Simulation summary

At the HSE06 level, ilmenite-type TlSbO3 shows a calculated smallest direct gap of 3.51 eV.
At the HSE06 level, Sn3O4 (P21/c) shows a calculated smallest direct gap of 2.82 eV, a ρ of 5.91 g cm⁻³ and a decomposition energy ΔE_d (compound minus competing phases) of 14 meV/atom.
According to HSE06, NaHg2O2I (P6222) has a calculated smallest direct gap of 2.70 eV and a calculated fundamental gap including spin–orbit effects of 2.32 eV.
At the HSE06 level, AgZnInTe3 (Cm) shows a calculated smallest direct gap of 0.97 eV and a calculated fundamental gap including spin–orbit effects of 0.81 eV.
At the HSE06 level, sinoite (Si2ON2) shows a calculated smallest direct gap of 6.70 eV.
According to HSE06, CuGaSeS (I212121) has a calculated smallest direct gap of 1.80 eV. As measured, CuGaSeS (I-42d) has an optical gap of 1.92 eV (absorption).
According to HSE06, ZnGaON (Pmc21) has a calculated smallest direct gap of 1.82 eV.
At the HSE06 level, Sc11Nb3O24 (P1) shows a calculated smallest direct gap of 4.96 eV, a calculated fundamental gap including spin–orbit effects of 4.91 eV, a ρ of 4.47 g cm⁻³ and a decomposition energy ΔE_d (compound minus competing phases) of 14 meV/atom.
According to HSE06, Ce3Pt3Sb4 (I-43d) has a calculated smallest direct gap of 0.83 eV. Experiment gives Ce3Pt3Sb4 (I-43d) a band gap of 0.08 eV.
At the HSE06 level, LaGeBO5 stillwellite (P31) shows a calculated smallest direct gap of 6.09 eV and a calculated fundamental gap including spin–orbit effects of 6.07 eV.
At the HSE06 level, SnW2O8 (P2/c) shows a calculated smallest direct gap of 4.43 eV, a calculated fundamental gap including spin–orbit effects of 4.34 eV, a ρ of 7.53 g cm⁻³ and a decomposition energy ΔE_d (compound minus competing phases) of 81 meV/atom.
At the r2SCAN+U level, Sr2NiTeO6 (I4/m) shows a calculated smallest direct gap of 2.96 eV. Measurements on Sr2NiTeO6 (C2/m) find an optical gap of 3.71 eV (from a Tauc plot for direct transitions, at 298 K, by diffuse reflectance, on a powder).